DFT results

Compound  Space group  Case  Theory  Result  lab value
rhombohedral C2 N2 Nb1 Ti3  R-3m, no. 166  -  r²SCAN  cell parameter a 3.060 angstrom; lattice parameter c 30.00 angstrom; theoretical density 5.907 g/cm³; mean nearest-neighbor separation 2.145 angstrom; min. Ti–1NN distance 2.135 angstrom; longest Ti bond length in the first coordination shell 2.176 angstrom  -
rhombohedral Cl6 In1 Na3  R3, no. 146  pressurized to 1 GPa  HSE06  cell parameter a 6.833 angstrom; lattice parameter c 18.19 angstrom; theoretical density 2.686 g/cm³; mean nearest-neighbor separation 2.585 angstrom; min. In–1NN distance 2.512 angstrom; longest In bond length in the first coordination shell 2.540 angstrom  -
orthorhombic As2 Ni1 Pd1 Y2  Pmc21, no. 26  [010] axis strained uniaxially by +1.6%  r²SCAN  cell parameter a 4.122 angstrom; cell parameter along the b axis 7.351 angstrom; lattice parameter c 7.597 angstrom; theoretical density 7.108 g/cm³; mean nearest-neighbor separation 2.584 angstrom; min. Ni–1NN distance 2.340 angstrom  -
X2-Y2SiO5  C2/c  +1% biaxial strain in the (010) plane  r²SCAN  cell parameter a 14.59 angstrom; cell parameter along the b axis 6.709 angstrom; lattice parameter c 10.53 angstrom; theoretical density 4.356 g/cm³; mean nearest-neighbor separation 1.853 angstrom; min. Si–1NN distance 1.622 angstrom  Y2SiO5 (C2/c): a = 14.406, b = 6.728, c = 10.421 Å (diffraction, on the paper's own axes); unstrained Y2SiO5 (C2/c): density 4.44 g/cm³ (single crystal, X-ray density, X-ray diffraction)
monoclinic Co7 Ti3  C2/m, no. 12  -  r²SCAN  cell parameter a 13.06 angstrom; cell parameter along the b axis 3.603 angstrom; lattice parameter c 5.014 angstrom; theoretical density 8.062 g/cm³; mean nearest-neighbor separation 2.444 angstrom; lattice parameter β (conventional cell) 103.8 degrees  -
In4AsSb3  Fmm2  -  r²SCAN  cell parameter a 9.125 angstrom; cell parameter along the b axis 9.132 angstrom; lattice parameter c 12.86 angstrom; theoretical density 5.575 g/cm³; mean nearest-neighbor separation 2.733 angstrom  -
Si13C  Imm2  -  r²SCAN  cell parameter a 3.734 angstrom; cell parameter along the b axis 26.29 angstrom; lattice parameter c 5.275 angstrom; theoretical density 2.418 g/cm³; mean nearest-neighbor separation 2.224 angstrom; min. Si–1NN distance 1.931 angstrom  -
monoclinic F2 O9 Pb2 Ti4  C2/m, no. 12  -2% (010) biaxial strain  r²SCAN  cell parameter a 14.47 angstrom; cell parameter along the b axis 3.880 angstrom; lattice parameter c 10.06 angstrom; theoretical density 6.332 g/cm³; mean nearest-neighbor separation 1.978 angstrom; min. O–1NN distance 1.766 angstrom  F2 O9 Pb2 Ti4 (C2/m): a = 14.63, b = 3.83 Å (powder, synchrotron X-ray Rietveld refinement, on the paper's own axes)
orthorhombic Co1 Pd1  Pmma, no. 51  -1.5% (001) biaxial strain  PBEsol  cell parameter a 4.159 angstrom; cell parameter along the b axis 2.597 angstrom; lattice parameter c 4.619 angstrom; theoretical density 11.01 g/cm³; mean nearest-neighbor separation 2.548 angstrom; min. Co–1NN distance 2.522 angstrom  -
NbV5  P-3m1  -  r²SCAN  cell parameter a 4.307 angstrom; lattice parameter c 5.266 angstrom; theoretical density 6.822 g/cm³; mean nearest-neighbor separation 2.556 angstrom; min. Nb–1NN distance 2.633 angstrom; longest Nb bond length in the first coordination shell 2.652 angstrom  -
monoclinic Cu2 Ge1 O3  Cc, no. 9  -  r²SCAN  cell parameter a 5.461 angstrom; cell parameter along the b axis 10.63 angstrom; lattice parameter c 5.391 angstrom; theoretical density 5.517 g/cm³; mean nearest-neighbor separation 1.819 angstrom; lattice parameter β (conventional cell) 107.6 degrees  -
tetragonal Al3 Fe1 Mn2  P4/mmm, no. 123  +2% (001) biaxial strain  PBEsol  cell parameter a 2.901 angstrom; lattice parameter c 8.807 angstrom; theoretical density 5.527 g/cm³; mean nearest-neighbor separation 2.500 angstrom; min. Al–1NN distance 2.454 angstrom; longest Al bond length in the first coordination shell 3.057 angstrom  -
tetragonal Co1 Cu1 O4  I41md, no. 109  -  PBEsol  cell parameter a 6.074 angstrom; lattice parameter c 5.839 angstrom; theoretical density 5.749 g/cm³; mean nearest-neighbor separation 1.837 angstrom; min. Cu–1NN distance 1.873 angstrom; longest Cu bond length in the first coordination shell 1.947 angstrom  -
In2Al5As6Sb  R3m  +0.75% uniaxial strain along [1-100]  r²SCAN  cell parameter a 4.158 angstrom; lattice parameter c 71.36 angstrom; theoretical density 4.384 g/cm³; mean nearest-neighbor separation 2.504 angstrom; min. Sb–1NN distance 2.645 angstrom; longest Sb bond length in the first coordination shell 2.706 angstrom  -
rhombohedral Al2 In2 P3 Sb1  R3m, no. 160  -2% (11-20) biaxial strain  r²SCAN  cell parameter a 4.069 angstrom; lattice parameter c 40.13 angstrom; theoretical density 4.242 g/cm³; mean nearest-neighbor separation 2.449 angstrom; min. P–1NN distance 2.332 angstrom; longest P bond length in the first coordination shell 2.540 angstrom  -
rhombohedral As4 Hg1 In4 Se1  R3m, no. 160  -  r²SCAN  cell parameter a 4.328 angstrom; lattice parameter c 53.16 angstrom; theoretical density 5.999 g/cm³; mean nearest-neighbor separation 2.624 angstrom; min. As–1NN distance 2.572 angstrom; longest As bond length in the first coordination shell 2.657 angstrom  -
Sc4RuPd2Zn  R-3m  -  r²SCAN  cell parameter a 4.624 angstrom; lattice parameter c 22.81 angstrom; theoretical density 6.595 g/cm³; mean nearest-neighbor separation 2.779 angstrom  -
rhombohedral Fe3 Sn2  R-3m, no. 166  pressurized to 4.5 GPa  PBEsol  cell parameter a 5.196 angstrom; lattice parameter c 19.11 angstrom; theoretical density 9.029 g/cm³; mean nearest-neighbor separation 2.539 angstrom; min. Fe–1NN distance 2.480 angstrom; longest Fe bond length in the first coordination shell 2.730 angstrom  Fe3 Sn2 (R-3m) at ambient pressure: a = 5.34, c = 19.8 Å
monoclinic Al5 Ni2 Ru3  P2/m, no. 10  -  r²SCAN  cell parameter a 6.473 angstrom; cell parameter along the b axis 3.022 angstrom; lattice parameter c 6.493 angstrom; theoretical density 7.262 g/cm³; mean nearest-neighbor separation 2.507 angstrom; lattice parameter β (conventional cell) 90.45 degrees  -
rhombohedral Hg4 Mg3 Se2 Te5  R3m, no. 160  pressurized to 2 GPa  HSE06  cell parameter a 4.461 angstrom; lattice parameter c 75.86 angstrom; theoretical density 6.368 g/cm³; mean nearest-neighbor separation 2.699 angstrom; min. Mg–1NN distance 2.548 angstrom; longest Mg bond length in the first coordination shell 2.766 angstrom  -
trigonal Ba3 O9 Rh2 Sr1  P-3m1, no. 164  pressurized to 1.5 GPa  r²SCAN  cell parameter a 5.737 angstrom; lattice parameter c 8.058 angstrom; theoretical density 6.141 g/cm³; mean nearest-neighbor separation 2.131 angstrom; min. Ba–1NN distance 2.513 angstrom; longest Ba bond length in the first coordination shell 2.870 angstrom  -
orthorhombic Cu2 O3 Sr1  Pmmn, no. 59  -  PBEsol  cell parameter a 3.923 angstrom; cell parameter along the b axis 11.42 angstrom; lattice parameter c 3.479 angstrom; theoretical density 5.599 g/cm³; mean nearest-neighbor separation 2.003 angstrom  -
TaNbI6Br2  C2  -  HSE06+D3  cell parameter a 13.41 angstrom; cell parameter along the b axis 7.522 angstrom; lattice parameter c 9.448 angstrom; theoretical density 5.506 g/cm³; mean nearest-neighbor separation 2.671 angstrom; lattice parameter β (conventional cell) 130.9 degrees  -
tetragonal Ir1 La1 Pt1 Si2  P4/nmm, no. 129  -  r²SCAN  cell parameter a 4.221 angstrom; lattice parameter c 10.03 angstrom; theoretical density 10.83 g/cm³; mean nearest-neighbor separation 2.603 angstrom  -
trigonal Ge1 S4 Se6 Sn4  P3m1, no. 156  -  HSE06+D3  cell parameter a 3.700 angstrom; lattice parameter c 31.09 angstrom; theoretical density 5.178 g/cm³; mean nearest-neighbor separation 2.602 angstrom; min. Se–1NN distance 2.570 angstrom; longest Se bond length in the first coordination shell 2.670 angstrom  -
orthorhombic Mg1 Te2 Zn1  Pmn21, no. 31  [100] axis strained uniaxially by +1%  HSE06  cell parameter a 4.484 angstrom; cell parameter along the b axis 8.938 angstrom; lattice parameter c 6.265 angstrom; theoretical density 4.561 g/cm³; mean nearest-neighbor separation 2.694 angstrom; min. Zn–1NN distance 2.664 angstrom  -
tetragonal Hf3 O8 Zr1  I-42m, no. 121  +2% (001) biaxial strain  r²SCAN  cell parameter a 5.168 angstrom; lattice parameter c 10.34 angstrom; theoretical density 9.078 g/cm³; mean nearest-neighbor separation 2.080 angstrom; min. Zr–1NN distance 2.094 angstrom; longest Zr bond length in the first coordination shell 2.094 angstrom  -
triclinic C32H34N2O2S2  P-1, no. 2  pressurized to 3 GPa  r2SCAN+D3(BJ)  cell parameter a 4.670 angstrom; cell parameter along the b axis 7.866 angstrom; lattice parameter c 15.25 angstrom; theoretical density 1.621 g/cm³; mean nearest-neighbor separation 1.162 angstrom; min. N–1NN distance 1.377 angstrom  C32H34N2O2S2 (P-1): a = 5.055, b = 8.317, c = 16.473 Å (single crystal, 173 K, single-crystal X-ray diffraction, on the paper's own axes)
tetragonal Ag2 Ga1 In1 Pt4  P4/mmm, no. 123  -  r²SCAN  cell parameter a 2.944 angstrom; lattice parameter c 29.80 angstrom; theoretical density 15.18 g/cm³; mean nearest-neighbor separation 2.748 angstrom  -
Ruddlesden–Popper Sr4Ti3O10  -  pressurized to 9 GPa  r²SCAN  cell parameter a 3.848 angstrom; lattice parameter c 27.73 angstrom; theoretical density 5.292 g/cm³; mean nearest-neighbor separation 2.076 angstrom; min. Sr–1NN distance 2.410 angstrom; longest Sr bond length in the first coordination shell 2.737 angstrom  Sr4Ti3O10 (Ruddlesden-Popper n=3, I4/mmm) at ambient pressure: a = 3.9 Å
triclinic C5 Hf3 N1 Sc2 Y1  P1, no. 1  -  r²SCAN  cell parameter a 5.741 angstrom; cell parameter along the b axis 5.743 angstrom; lattice parameter c 5.780 angstrom; theoretical density 8.408 g/cm³; mean nearest-neighbor separation 2.291 angstrom  -
hexagonal Ge1 Mn2  P63/mmc, no. 194  +1.5% (0001) biaxial strain  PBEsol  cell parameter a 4.173 angstrom; lattice parameter c 4.962 angstrom; theoretical density 8.100 g/cm³; mean nearest-neighbor separation 2.433 angstrom; min. Mn–1NN distance 2.409 angstrom; longest Mn bond length in the first coordination shell 2.710 angstrom  -